DFT results

Compound	Space group	Case	Method	Remark	Result	experiment
TaPt2Se4STe	Cm	-	HSE06+D3(BJ)	-	theoretical VBM–CBM gap 0.00 eV	-
BaCaAu4Si4	Cmmm	-	HSE06 hybrid DFT	-	lowest zone-center optical phonon frequency (negative if imaginary) 23.78 cm^-1	-
Cd3In2GaP3Se3	Cm	at 3 GPa	HSE06 hybrid DFT	-	theoretical direct gap Eg,dir 1.638 eV	-
AgBi3S6	P-1	+1.6% uniaxial strain along [010]	r2SCAN meta-GGA	-	lowest zone-center optical phonon frequency (negative if imaginary) 29.59 cm^-1	-
Cu2ZnSnSe4	I-42m	-2% biaxial strain in the (110) plane	r2SCAN+D3(BJ)	-	atomic volume 22.2 Å³ per atom	unstrained Cu2ZnSnSe4 (I-42m): volume 22.93 Å³/atom (diffraction)
TaV2Mn	Immm	-	HSE06 hybrid DFT	-	incompressibility 230 GPa	-
AgTlTe	P-6m2	-	WC	doubtful: it includes the strain energy of another functional's geometry	E − E(Pnma) 60.74 meV/atom	-
Cu2Sn	Fd-3m	-	PET-OMat-S (machine-learned potential)	-	enthalpy of formation 0.05 eV atom⁻¹	-